{"compound": "Al7As5Sb2", "space_group": "I-4m2", "method": "PET-OMat-S (machine-learned potential)", "cell volume per atom [Å^3/atom]": 25.3}
{"compound": "WSi", "space_group": "P2_13, cubic", "method": "vdW-DF3-opt2", "cell volume per atom [Å^3/atom]": 14.5}
{"compound": "ordered Si0.5Sn0.5", "space_group": "C2/c, monoclinic", "method": "DFT-PBEsol", "cell volume per atom [Å^3/atom]": 26.5}
{"compound": "Si7C", "space_group": "Pmm2, orthorhombic", "system": "+1.2% uniaxial strain parallel to [010]", "method": "hybrid DFT (HSE06)", "remark": "doubtful: the run may have ended in a false, metastable or unconverged electronic or spin state", "cell volume per atom [Å^3/atom]": 17.2}
{"compound": "HfCo2In", "space_group": "Immm", "method": "DFT-PBEsol", "cell volume per atom [Å^3/atom]": 14.6}
{"compound": "Ag6AsPS8", "space_group": "Pm, monoclinic", "method": "DFT (r2SCAN)", "cell volume per atom [Å^3/atom]": 22.0}
{"compound": "ZrGeO4", "space_group": "Cmmm, orthorhombic", "lab value": "ZrGeO4 (I41/a): volume = 10.41 Å³/atom (diffraction)", "method": "DFT (LDA)", "cell volume per atom [Å^3/atom]": 11.0}
{"compound": "Li3YSc2S3Te3", "space_group": "P31m, trigonal", "system": "biaxially strained by -0.8% in the (10-10) plane", "method": "PET-OMAD-S (machine-learned potential)", "cell volume per atom [Å^3/atom]": 23.8}